How well do first-principles methods describe B2 YZn (Pm-3m)?

C44: calculated: GGA-PBE 43.55 GPa; rev-vdW-DF2 43.55 GPa; WC 46.9 GPa; PET-MAD-S 1.6 (machine-learned potential) 38.46 GPa; MACE-MPA-0 (machine-learned potential) 42.48 GPa; r²SCAN 50.1 GPa; CHGNet 0.3.0 (machine-learned potential) 11.63 GPa; SevenNet-0 (machine-learned potential) 20.06 GPa; PET-OMat-S (machine-learned potential) 39.3 GPa; GGA-PBEsol 47.06 GPa; PET-OMAD-S (machine-learned potential) 43.17 GPa; DFT-LDA 48.11 GPa; optB88-vdW 41.41 GPa | expt.: 47.3 GPa (single crystal, single-crystal measurement)
Debye temperature: calculated: SevenNet-0 (machine-learned potential) 224.6 K; GGA-PBE 283.9 K; r²SCAN 306.1 K; GGA-PBEsol 288.8 K; DFT-LDA 289.5 K; CHGNet 0.3.0 (machine-learned potential) 160.8 K; PET-OMAD-S (machine-learned potential) 269.8 K; optB88-vdW 280.7 K; PET-MAD-S 1.6 (machine-learned potential) 285.5 K; WC 290 K; MACE-MPA-0 (machine-learned potential) 275.4 K; rev-vdW-DF2 284.7 K; PET-OMat-S (machine-learned potential) 281.7 K | expt.: 306.8 K (single crystal, from elastic constants, single-crystal elastic constants); 307 K (from the elastic constants, on a single crystal)